Within HSE, CuHg2BS4 (I-4) is found to have a computed band gap Eg of 1.25 eV.
In the lab, AgAlO2 (R-3m) shows a band gap of 3.2 eV (3-layer polytype, powder, diffuse reflectance). delafossite AgAlO2 (R-3m) was studied in DD-r2SCANH with spin-orbit coupling, where its computed band gap Eg equals 3.33 eV.
LaHgBi (P4/nmm) was studied in optB86b-vdW, where its computed band gap Eg equals 0.00 eV.
Within r2SCAN+rVV10, KSr4Ti2Ta6Ru16Sn8 (I4/mmm) is found to have a computed band gap Eg of 0.00 eV.
Within r2SCAN+U, BaMn3(P2O7)2 (P21/c) is found to have a volumetric mass density of 3.85 g/cc and an E_hull (compound itself excluded from the hull) of -4 meV per atom.
Within r2SCAN+rVV10, the (010) surface of InO(NO3) (Pcca) is found to have an ionization potential (semilocal DFT) of 8.92 eV and an electron affinity at the semilocal level of 6.79 eV.
Within r²SCAN, Zr4BN2 (Cmcm) is found to have a net magnetic moment μ of 0.00 μB/atom.
perovskite SrHfS3 (Pnma) was studied in r²SCAN, where its atomic volume equals 23.3 A^3/atom.
Within HSE, Gd2Si2O7 (C2/m) is found to have a computed band gap Eg of 6.39 eV.
BaCaSi2N4 (P21/c) was studied in HSE, where its computed minimum direct band gap equals 4.53 eV.
Within r²SCAN, ZnBeO2 (Pna21) is found to have a computed minimum direct band gap of 3.52 eV.
In the lab, Sb2O5 (C2/c) shows a density of 6.7 g/cm³. In the lab, Sb2O5 (phase not stated) shows a band gap of 3.0 eV (anodic passive film on the metal). Sb2O5 (C2/c) was studied in HSE, where its computed minimum direct band gap equals 2.47 eV, its bandgap calculated with spin–orbit coupling (SOC) equals 2.44 eV, its volumetric mass density equals 6.68 g/cc and its E_hull (compound itself excluded from the hull) equals -96 meV per atom.
Hg2Mo3I7Br (P-1) was studied in r2SCAN+rVV10, where its volumetric mass density equals 6.44 g/cc, its E_hull (compound itself excluded from the hull) equals 4 meV per atom and its cohesive energy per atom equals 2.83 eV per atom.
Experiment gives TaC (Fm-3m) a bulk modulus of 330 GPa. Within GGA-PBEsol, rock-salt TaC (Fm-3m) is found to have a bulk modulus B of 346 GPa.
Within r²SCAN, the (100) surface of SrMnO3 (Pm-3m) (remark: may be polar) is found to have a surface energy of 1.34 J/m2.
Within r2SCAN+rVV10, the (210) surface of SnGe7 (P-43m) is found to have a surface energy of 1.14 J/m2.
Ti10Nb2Mo4N15 (I4/mmm) (slab: large) was studied in r²SCAN, where its r²SCAN adsorption energy of H equals -0.54 eV, its r²SCAN adsorption energy of N equals -1.50 eV and its E_ads(H) − E_ads(N) (r2SCAN) equals 0.97 eV.
Within r²SCAN, LiY4GaSi2 (I4/mcm) is found to have a shear elastic modulus of 40 GPa and a Young's modulus of 100 GPa.
Within the study of adsorption in HSE06+D4 (starting from r2SCAN's structures), a Zr15WN16(10-10) slab (P-3m1) (remark: on one of two sides that nearly tie) is found to have an energy of adsorption of hydrogen from D4-corrected HSE06 of -1.09 eV and a difference in adsorption energies ΔE_ads(H) − ΔE_ads(N) from D4-corrected HSE06 of 0.40 eV.
a RbNbO3(001) slab (P4mm) was studied in r²SCAN (remark: may be polar), where its surface energy equals 0.62 J/m2.
Within r²SCAN, the (011) surface of Zn(OH)F (Pnma) is found to have a surface energy of 0.56 J/m2.
AsO2 (P21) was studied in HSE, where its computed band gap Eg equals 5.33 eV.
NaSc7Ta4WC9F6 (Cm) was studied in r²SCAN, where its equilibrium crystal shape (ECS) elongation equals 1.24, its equilibrium morphology flatness equals 4.82, its relative area of the most exposed facet family in the Wulff construction equals 69 %, its surface energy weighted by Wulff facet area fractions equals 0.62 J/m2, its E_form (5 nm NP) equals -1.673 eV per atom and its sphericity of the Wulff shape equals 0.56.
Within Meep, on r2SCAN+rVV10 with the gap of HSE06, AgGaP2S6 (C2) (gap: HSE06) is found to have a mask-induced best-focus difference between two pitches of 9.7 nm and an image contrast of the mask's dense lines of 99.5 %.